Ni7Sn (P-6m2)
functional: PBEsol+SOC
calculated band gap E_g: 0.0 eV

Ag2Sn3GeAs6 (P1)
functional: LDA
calculated band gap E_g: 0.0 eV

FeSi2 (Cmce)
functional: HSE06
calculated band gap E_g: 1.7 eV
experimental value: band gap 0.83 eV (β, single crystal, indirect, p-type, extrapolated to 0 K, exciton binding energy of 12.6 meV assumed, optical absorption)

ZrFeRhGa (F-43m)
functional: SCAN
calculated band gap E_g: 0.2 eV

In4BAs3Sb2 (Cm)
functional: HSE06
calculated band gap E_g: 0.2 eV

TiBi2FeO6 (R-3)
functional: r²SCAN
calculated band gap E_g: 0.5 eV

AuSnBi (R-3m)
functional: HSE06+D3(BJ)
calculated band gap E_g: 0.0 eV

CeCu2Si2 (I4/mmm)
functional: r²SCAN-L
calculated band gap E_g: 0.0 eV
experimental value: band gap 0 eV (a metal, no gap)

cubic K2IrBr6
functional: HSE12s
calculated band gap E_g: 0.0 eV

BaMoSe4 (I41/a)
functional: evGW0@r²SCAN
calculated band gap E_g: 1.9 eV

PbSnCdSe3 (I4mm), fixed PbSnZnSe3 cell
functional: r²SCAN
calculated band gap E_g: 0.0 eV

BaLa2SnO6 (R-3)
functional: GW (G0W0@HSE06)
calculated band gap E_g: 5.5 eV

AuGa2PSe2 (I-4m2)
functional: HSEsol
calculated band gap E_g: 0.5 eV

Sr3AsClBr2 (P4/mmm)
functional: r²SCAN
calculated band gap E_g: 1.9 eV

Sc6MgZnO2 (Fm-3m), under biaxial strain of +0.8% in the (110) plane
functional: HSE06
calculated band gap E_g: 0.0 eV

InTaO4 (Cmcm)
functional: HSE06
calculated band gap E_g: 4.7 eV

Co2HfSi2 (I4/mmm), +1% uniaxial strain along [110]
functional: HSE06
calculated band gap E_g: 0.0 eV

MnCo2Pt9 (P4/mmm)
functional: LDA+SOC
calculated band gap E_g: 0.0 eV

Rh5NiCu4 (P3m1), fixed Co5NiCu4 cell
functional: HSE06
calculated band gap E_g: 0.0 eV

VSn2Se6 (C2/m), +2% uniaxial strain parallel to [010]
functional: rev-vdW-DF2
calculated band gap E_g: 0.0 eV

RbAsS3 (Immm), fixed CsAsS3 cell
functional: r²SCAN
calculated band gap E_g: 1.7 eV

Ti2ZnGa3 (Cmmm), -1% uniaxial strain along [100]
functional: LDA
calculated band gap E_g: 0.0 eV

PtPd2Sn (P4/mmm)
functional: HSE06
calculated band gap E_g: 0.0 eV

SrCa3Pt2Pd (R3m), R3m site ordering, fraction of unlike pairs = 50%
functional: GGA-PBEsol
calculated band gap E_g: 0.0 eV